First-principles data

* ordered Ga0.6Al0.4P0.8Sb0.2 (space group Imm2), +3% biaxial strain in the (001) plane: MN15 computed band gap Eg 2.74 eV
* HgMnTe2 (space group P3m1): PET-OMat-S (machine-learned potential) (remark: not the ground state) GH 11.71 GPa, isotropic Young's modulus in the Voigt–Reuss–Hill (VRH) scheme 31.59 GPa, stiffness matrix element C11 51.83 GPa, stiffness matrix element C12 30.31 GPa, stiffness matrix element C13 22.06 GPa, stiffness matrix element C33 60.35 GPa
* Zn2Ga3AlO8 (space group R-3m), +5.4% shear strain between [1-100] and [0001]: mBJ electron effective mass 0.36 m₀
* Sc2GeO5 (space group C2/c), -2% uniaxial strain along [010]: GGA-PBEsol (remark: without LO-TO splitting) highest phonon wavenumber at q = 0 (without LO–TO splitting) 836 1/cm
* Mn2B (space group I4/mcm), at 8 GPa: r²SCAN atomic volume 8.4 A^3/atom [observed: Mn2B (I4/mcm) at ambient pressure: volume = 9.29 Å³/atom (diffraction)]
* TaW3Ir2 (space group Cmmm): MACE-MPA-0 (machine-learned potential) GH 64.97 GPa, isotropic Young's modulus in the Voigt–Reuss–Hill (VRH) scheme 181.8 GPa, VRH Poisson's ratio 0.399, longitudinal sound velocity vl (polycrystalline) 4.451 km/s, vt (polycrystal) 1.823 km/s, elastic Debye temperature θD 244.8 K
* Mn3Pt7 (space group C2/m), -3% uniaxial strain along [010]: r²SCAN atomic volume 14.9 A^3/atom
* Pd3Ga7 (space group Im-3m): TM formation energy from the elements -0.42 eV/atom
* CuAlF4 (space group P-43m), at 4 GPa: r²SCAN atomic volume 12.8 A^3/atom
* Ba3IrO6 (space group Fm-3m): r2SCAN-L atomic volume 17.2 A^3/atom
* hexagonal close-packed Lu: HSE mean density of states in a window of roughly ±0.4 eV centred on EF 1.227 states/eV per atom
* β-MgMoO4: PET-OMAD-S (machine-learned potential) atomic volume 13.4 A^3/atom [observed: volume = 13.23 Å³/atom (293 K, diffraction)]
* Ti2Ag3 (space group I4/mmm), at 10 GPa: r²SCAN mean density of states in a window of roughly ±0.2 eV centred on EF 0.586 states/eV per atom, near-EF spin polarization 0.07 %, largest local magnetic moment (spin contribution) 0.857 Bohr magnetons
* FePd2Ni5 (space group I4/mmm), at 6 GPa: r2SCAN+rVV10 mean density of states in a window of roughly ±0.2 eV centred on EF 0.687 states/eV per atom, near-EF spin polarization -54.60 %, largest local magnetic moment (spin contribution) 3.110 Bohr magnetons
* B2 NiMn (space group Pm-3m): GGA-PBEsol lattice constant a 2.869 Å, density 7.991 g/cm³, average nearest-neighbor distance 2.485 Å [observed: a = 2.98 Å (diffraction)]
* K4Pt2Te3Se (space group Cm): r²SCAN (remark: doubtful) electron effective mass 0.42 m₀
* 21R-SiC, +2.25% shear strain between [1-100] and [0001]: GGA-PBEsol electron effective mass 0.45 m₀ [observed: unstrained SiC (alpha, wurtzite, P63mc): electron mass = 0.6 m_e (300 K)]
* Fe5Ni6Al (space group Immm), +1.5% uniaxial strain along [001]: r²SCAN mean density of states in a window of roughly ±0.4 eV centred on EF 0.587 states/eV per atom, near-EF spin polarization -48.84 %, largest local magnetic moment (spin contribution) 2.950 Bohr magnetons
* ordered In0.25Al0.75N (space group R3m): HSE computed direct band gap 2.454 eV
* Ni3Ag3Ga2 (space group Pmmm), on the lattice of Ni3Cu3Ga2: r²SCAN K0 340 GPa
* Cd3HgTe4 (space group Fmm2): PBE0-1/3 computed band gap Eg 2.22 eV [observed: Cd0.75Hg0.25Te (alloy, F-43m): optical gap = 1.03 eV (film, electrodeposited, annealed at 300 C, optical absorption)]
* Cd3Hg3Se5Te (space group P3m1): GGA-PBEsol atomic volume 29.6 A^3/atom
* YLuH2O2S2 (space group Pm): r²SCAN minimum distance from O to its nearest neighbors 0.972 Å, maximum first-shell O–neighbour separation r_max 0.973 Å
* CrRuFeAl (space group F-43m): GGA-PBEsol density 8.179 g/cm³, average nearest-neighbor distance 2.496 Å, lattice constant a 5.765 Å, average Cr-site bond length (8 nearest neighbors) 2.496 Å